At the WC level, Fe2Ni [No. 139] shows a net magnetization of 1.78 Bohr magnetons per atom. According to GGA-PBE, TiNbRu2 [P4/mmm] has an enthalpy of formation of -0.43 eV atom⁻¹. At the GGA-PBEsol level, CrWVO6 [No. 113] (+1.2% biaxial strain in the (001) plane) shows a net magnetization of 0.54 Bohr magnetons per atom. At the PBE+D3(BJ) level, TiSn2S5Se [No. 156] (+2.25% uniaxial strain along [0001], other dimensions held) shows an E_strain of 0.597 meV per atom and a uniaxial stress (tension positive) of 0.697 GPa. According to PET-OMAD-S+D3(BJ) (machine-learned potential), Al3PAsSb [No. 156] (+2% uniaxial strain along [11-20], other dimensions held) has an E_strain of 3.313 meV per atom and a uniaxial stress (tension positive) of 2.210 GPa. At the HSEsol level, a nanosheet of KBiCl4 shows a conduction band minimum below the vacuum level of 4.55 eV. According to PBE+D3(BJ), SnSeTe [P-3m1] (on the lattice of WSeTe) has a density of states within about 0.2 eV of the Fermi energy of 0.558 states/eV per atom. At the GGA-PBE level, CuAu-I ordered InGaAs2 shows a mass density of 5.215 g cm⁻³, a mean nearest-neighbour distance of 2.554 Å, a cell parameter a of 4.214 Å, a lattice constant c of 5.996 Å and a shortest Ga–X distance (X any atom) of 2.521 Å. At the GGA-PBE level, ZrSi5C3Ge3 [P3m1] (remark: doubtful) shows a density of states within about 0.4 eV of the Fermi energy of 0.357 states/eV per atom. According to PET-OMAD-S (machine-learned potential), WO3 [Pm-3m] (+0.5% biaxial strain in the (001) plane) has an E_strain of 1.381 meV per atom and an average in-plane stress (tensile positive) of 3.162 GPa. According to GFN1-xTB (tight binding), SiGe [No. 156] (+0.8% biaxial strain in the (0001) plane) has a computed minimum direct band gap of 0.374 eV. According to r2SCAN meta-GGA, KCrVO4 [Pmmn] has a net magnetization of 0.00 Bohr magnetons per atom. According to DFT-LDA, SnGeSe4 [No. 164] (remark: without LO-TO splitting) has a maximum zone-center phonon frequency (no LO-TO splitting) of 277 cm⁻¹. At the r2SCAN+rVV10 level, MoTe2 [No. 11] (+3% biaxial strain in the (001) plane) shows a mean atomic volume of 26.5 Å³/atom. In experiments on unstrained MoTe2 (P63/mmc), the volume is 24.96 Å³/atom (diffraction). According to GGA-PBE, Cd3Ga2SnO8 [No. 8] has a cell parameter a of 18.37 Å, a unit cell dimension b of 3.400 Å, a lattice constant c of 6.045 Å, a mass density of 6.412 g cm⁻³, a mean nearest-neighbour distance of 2.052 Å and a β (conventional cell) of 97.03 deg. According to PBEsol+D3(BJ), AlN [Fm-3m] (-3% biaxial strain in the (001) plane) has a mean atomic volume of 7.8 Å³/atom. Measurements on unstrained AlN (P63mc) find a volume of 10.43 Å³/atom (diffraction). At the GW (G0W0 from LDA) level, TaMnRhAl [No. 216] shows a computed minimum direct band gap of 0.363 eV. At the PBE+U level, Na2Co3TaO8 [P1] shows a net magnetization of 0.00 Bohr magnetons per atom. At the MACE-MPA-0+D3(BJ) (machine-learned potential) level, B1 ZnO shows a G_VRH of 73.43 GPa, a Young's modulus (Voigt–Reuss–Hill average) of 195.8 GPa, an energy difference ΔE with respect to the zincblende phase of 86.50 meV per atom, a Poisson's ratio (Hill) of 0.333, a vL (polycrystal) of 6.573 km/s and an isotropic aggregate VS of 3.289 km/s. Measurements on ZnO (P63mc) find a shear modulus of 46 GPa (polycrystal, 298 K), a Young's modulus of 123.6 GPa (single crystal, 298 K) and a transverse speed of sound of 2945 m/s (single crystal, thickness shear mode). Measurements on ZnO (hexagonal, point group 6mm, P63mc) find a longitudinal speed of sound of 6400 m/s (single crystal, extensional mode). Measurements on ZnO (wurtzite, P63mc) find a Poisson's ratio of 0.35 (single crystal, average computed from measured stiffnesses). According to optB88-vdW, Ge3Br2I4 [No. 164] has a me* of 0.52 m_e. At the MACE-MPA-0 (machine-learned potential) level, NiCu7 [No. 65] shows a mean atomic volume of 11.9 Å³/atom. At the GGA-PBEsol level, YAlN2 [No. 156] shows a computed minimum direct band gap of 2.551 eV. At the DFT-LDA level, antifluorite Be2Si (-1% biaxial strain in the (001) plane) shows a mean atomic volume of 11.7 Å³/atom. According to GGA-PBE, BaSrHf2O6 [No. 25] (+2% biaxial strain in the (100) plane) (remark: doubtful) has a shortest Sr nearest-neighbour distance of 2.777 Å and a longest center-to-vertex distance in the Sr coordination polyhedron of 3.180 Å.